DFT results

Formula	Symmetry	Method	Cell volume per atom [Å^3/atom]	experimental value
PrOI	P4/nmm	rev-vdW-DF2	25.8	volume 25.49 Å³/atom (diffraction)
MnTcBr6	P312	r²SCAN+U+rVV10	28.6	-
Zr₄CuS₈	F4̄3m	PBE	21.9	-
NiEuGe	Pnma	r²SCAN	21.0	-
YNaF₄	P4/mmm	r²SCAN	13.1	-
NiNa₂Ge	Cmcm	r²SCAN	20.8	-
VSeCl	I-4m2	r²SCAN	21.9	-
Ti8Ge	P-62m	r²SCAN	16.9	-
TlSr	Pm3̄m	r²SCAN	33.6	volume 32.58 Å³/atom (diffraction)
Ir₆Mn₆Ta	Cmmm	r²SCAN	14.3	-
Fe₂Rb₂OCl₆	R3̄m	r²SCAN+U	35.1	-
Al₂La₂I	P6₃/mmc	PBE	29.7	volume 29.14 Å³/atom (diffraction)
NbNa₂SbO₆	R3	r²SCAN	12.9	-
VLiCsTe₂	I4̄m2	PBE	32.9	-
Zr2Ti3Si4	P41212	r²SCAN	16.2	-
Al₂PtO₄H	R3̄m	PBE	9.3	-
CuYTl₂Te₃	P6₃/mmc	r²SCAN+rVV10	31.2	-
OsInO₄	I4₁md	r²SCAN	11.8	-
CuCl	P4₂/m	r²SCAN+rVV10	19.2	CuCl (P63mc): volume 21.25 Å³/atom (diffraction)
L12 InPt₃	-	PBE	16.6	volume 15.86 Å³/atom (diffraction)
Y₂NH₃	I4̄2d	r²SCAN	12.8	-
SrThN2	R-3m	r²SCAN+rVV10	18.1	-
CoScSi₂	Pnma	PBE	14.1	-
ThSe2	Pnma	r²SCAN+rVV10	25.4	volume 25.41 Å³/atom (diffraction)